CaMg5InGa (C2/c)
functional: DFT (LDA)
near-Fermi-level density of states (DOS, window half-width ≈ 0.4 eV): 0.320 states/eV per atom

WMo2S2Te4 (P3m1)
functional: vdW-DF-cx
remark: doubtful: it includes the strain energy of another functional's geometry
E_f: -0.39 eV per atom

ZrTaMo2S8 (Pmm2), (010) in-plane biaxial strain of +2%, no out-of-plane cell relaxation
functional: r2SCAN+rVV10
mean nearest-neighbour distance: 2.455 Å
shortest bond length from Zr to its first coordination sphere: 2.527 Å
d_max from Zr to its first coordination shell: 2.613 Å

Fr2NaLiSe2 (P-4m2), -3% strain applied along the [100] axis
functional: sX-LDA
computed minimum direct band gap: 2.214 eV
median optical transition energy: 5.746 eV

fluorite-type PtSn2 (Fm-3m), ε_biax = -1.5% in the (111) plane
functional: optB88-vdW
V/N: 23.2 Å³ per atom
expt.: unstrained PtSn2 (Fm-3m): volume 22.19 Å³/atom (diffraction)

δ-vanadyl phosphate, +2% strain applied along the [001] axis
functional: PBEsol+U
CBM effective mass: 3.00 m0

Hf2TiNb3C2 (P3m1)
functional: DFT-PBEsol
near-Fermi-level density of states (DOS, window half-width ≈ 0.2 eV): 0.997 states/eV per atom

Hf5MoRu4 (P4/mmm)
functional: vdW-DF-cx
E_f: -0.63 eV per atom